{"compound": "Ir3Ta", "space_group": "P63/mmc, hexagonal", "method": "hybrid DFT (HSE06)", "density of states within about 0.2 eV of the Fermi level [states/eV per atom]": 0.265}
{"compound": "Au2Mn", "space_group": "I4/mmm, tetragonal", "system": "keeping the TiAu2 lattice", "method": "DFT (r2SCAN)", "density of states within about 0.2 eV of the Fermi level [states/eV per atom]": 0.339, "mean Fermi velocity [10⁵ m/s]": 8.364, "spin polarisation near the Fermi level [%]": -17.80, "largest spin moment on one atom [μB]": 4.238, "expt.": "unstrained Au2Mn (I4/mmm): ordered moment 3.6 μB (powder, for Mn, 0 K, neutron diffraction)"}